Computed values

## TiVO4 [I-4m2], -1% [001] uniaxial strain
PBE results
mean transverse strain: 0.278 %

## Hf3As2S3 [P-62m]
PBEsol results
formation energy: -1.2 eV per atom

## CuGaCl4 [P2/m], on the lattice of CuAlCl4
PBE0+D4 results
calculated band gap: 3.0 eV

## Sc2AlN3 [P-3m1]
AM05 results
calculated smallest direct gap: 1.763 eV

## WC-type NbN, +2.25% equibiaxial strain in (0001)
SevenNet-0 (machine-learned potential) results
volume: 11 Å³ per atom
expt.: unstrained NbN (P-6m2): volume = 10.44 Å³/atom (diffraction)

## TlNbO4 [Cmmm]
MACE-MPA-0 (machine-learned potential) results
volume: 14 Å³ per atom

## Sr2FeNbO6 [P4/mmm]
r2SCAN results
remark: not the ground state
volume: 13 Å³ per atom

## CsCoCl3 [R-3m]
WC results
remark: not the ground state; doubtful
density of states within about 0.4 eV of the Fermi level: 0.583 states/eV per atom
spin polarisation near the Fermi level: -77.13 %